Within HSE06@PBE, a sheet of As2Se3 is found to have a computed band gap of 2.13 eV.
Within PBE+U, Eu1 Ge4 Rh6 [P6̄m2, hexagonal] is found to have a highest spin magnetic moment among all atomic sites of 6.690 μB.
Co1 Ni1 Si2 [Pmn2₁, orthorhombic] was studied in GFN1-xTB (tight binding), where its V/N equals 12.8 Å3/atom.
Within vdW-DF-C09, As3 B7 In1 P5 [Cm, monoclinic] is found to have a N(E) within ~0.4 eV of E_F of 0.053 states/eV per atom.
Within r2SCAN+D3(BJ), Ca2 F6 Sr1 [I4/mmm, tetragonal] (+2% biaxial strain in the (001) plane) is found to have a frequency of the lowest Γ-point optical mode (negative values denote imaginary frequencies) of 99.28 1/cm, a mean electronic dielectric constant ε_∞ of 2.172, an isotropically averaged refractive index n(λ → ∞) of 1.474 and a signed birefringence (n_ε − n_ω) of -0.009.
In experiments on ZrO2 (monoclinic, P21/c), the smallest direct gap is 5.3 eV (electron energy loss spectroscopy). Within HSE06@PBE, anatase-type zirconium oxide is found to have a computed lowest direct bandgap of 6.061 eV.
Al2 Ti1 [Fm3̄m, cubic] was studied in LDA, where its heat of formation equals 0.27 eV atom⁻¹.
Within LDA, Al2 Ta1 Ti1 [Cmmm, orthorhombic] is found to have a heat of formation of -0.33 eV atom⁻¹.